We ran PBEsol on orthorhombic C$_{5}$Ta$_{3}$VW in No. 44 and found that its volume is 10 Å³/atom.
We ran PET-OMAD-S (machine-learned potential) on tetragonal AsLi$_{3}$Te$_{4}$ in No. 121 and found that its volume is 30 Å³/atom.
When monoclinic ordered WS$_{1.25}$Se$_{0.75}$ in No. 6 (Pm order with 46% unlike pairs) is calculated with PET-OMAD-S+D3(BJ) (machine-learned potential), the volume is 17 Å³/atom.
When trigonal C$_{3}$Ge$_{2}$Si$_{4}$Sn in No. 156 is calculated with PBEsol, the volume is 14 Å³/atom.
When hexagonal In$_{4}$O$_{4}$SSe in No. 187 (-0.5% biaxial strain in the (0001) plane) is calculated with r2SCAN, the volume is 15 Å³/atom.
We ran PET-MAD-S 1.6 (machine-learned potential) on cubic AlN in No. 216 and found that its volume is 10 Å³/atom. When AlN (P63mc) is measured, the volume is 10.43 Å³/atom (diffraction).
When InGa4AlP6 in Cm (+1.5% biaxial strain in the (100) plane) is calculated with PBEsol, the volume is 21 Å³/atom.
We ran PBEsol on orthorhombic ZnGeN2 in Pna21 and found that its volume is 11 Å³/atom. As measured, it has a volume of 11.40 Å³/atom (diffraction).
We ran PBEsol on rhombohedral AlHgO$_{2}$ in No. 166 and found that its volume is 12 Å³/atom.
When rhombohedral AlInO$_{3}$ in No. 146 is calculated with SevenNet-0 (machine-learned potential), the volume is 11 Å³/atom.
We ran LAK on HfVN2 in P4/mmm (spins ferromagnetic) (remark: doubtful) and found that its volume is 11 Å³/atom.
When tetragonal ordered In$_{0.25}$Ga$_{0.25}$Al$_{0.5}$N in No. 121 is calculated with PBE+D3(BJ), the volume is 12 Å³/atom.
We ran PBEsol on tetragonal bismuth scandium aluminum oxide Bi$_2$ScAlO$_6$ in P4/mmm, No. 123 and found that its volume is 12 Å³/atom.
When trigonal BeCdO$_{2}$ in No. 156 is calculated with SevenNet-0 (machine-learned potential), the volume is 11 Å³/atom.
We ran r2SCAN on gamma-CuTi and found that its volume is 14 Å³/atom. Experiment gives it a volume of 14.22 Å³/atom (diffraction).
We ran rigid-ion Morse (force field) on rhombohedral ordered ZnSn$_{0.5}$Ge$_{0.5}$O$_{3}$ in No. 146 and found that its volume is 10 Å³/atom.
When monoclinic Ag in No. 12 (+1.2% biaxial strain in the (001) plane) is calculated with LDA, the volume is 16 Å³/atom. Measurements on unstrained Ag (Fm-3m) find a volume of 16.87 Å³/atom (diffraction).
We ran PBE+D3(BJ) on beta-tin Ge in I41/amd and found that its volume is 19 Å³/atom. Measurements on Ge (Fd-3m) find a volume of 22.64 Å³/atom (298 K, diffraction).
When SrPd2As2 in P4/mmm is calculated with PBE+U, the volume is 21 Å³/atom.
When Li2TeO3 in Cmm2 is calculated with PBE+D3(BJ), the volume is 14 Å³/atom. In the lab, Li2TeO3 (C2/m) shows a volume of 27.53 Å³/atom (diffraction).
We ran PBEsol on rhombohedral N$_{4}$Si$_{2}$Zr in No. 160 and found that its volume is 10 Å³/atom.
When TiWZn6 in P4/mmm is calculated with LDA, the volume is 14 Å³/atom.
When hexagonal HgInO$_{2}$ in No. 194 is calculated with MACE-MPA-0 (machine-learned potential), the volume is 17 Å³/atom.
When cubic CdLi$_{2}$Pb in No. 225 is calculated with r2SCAN, the volume is 20 Å³/atom. When CdLi2Pb (Fm-3m) is measured, the volume is 18.71 Å³/atom (diffraction).
We ran PBEsol on Au2Ag3In3 in Pmm2 (-4.5% uniaxial strain along [100]) and found that its volume is 19 Å³/atom.
When monoclinic ordered MgSe$_{0.75}$Te$_{0.25}$ in No. 8 is calculated with PET-MAD-S 1.6 (machine-learned potential), the volume is 28 Å³/atom.
We ran MACE-MPA-0 (machine-learned potential) on pyrochlore Bi$_{2}$O$_{7}$Sn$_{2}$ (-2% uniaxial strain along [001]) and found that its volume is 14 Å³/atom.
When In6SbAs5 in P3m1 (-2% uniaxial strain along [0001]) is calculated with PBE, the volume is 30 Å³/atom.
When Ge2BiGaTe5 in P3m1 is calculated with rev-vdW-DF2, the volume is 29 Å³/atom.
When Bi2FeGaO6 in R3 is calculated with PBEsol, the volume is 12 Å³/atom.
When trigonal AuCoSn$_{2}$ in No. 156 (+1% biaxial strain in the (0001) plane) is calculated with r2SCAN, the volume is 20 Å³/atom.
When rhombohedral ordered In$_{0.5}$Ga$_{0.5}$Se in No. 160 is calculated with r2SCAN+D3(BJ), the volume is 27 Å³/atom.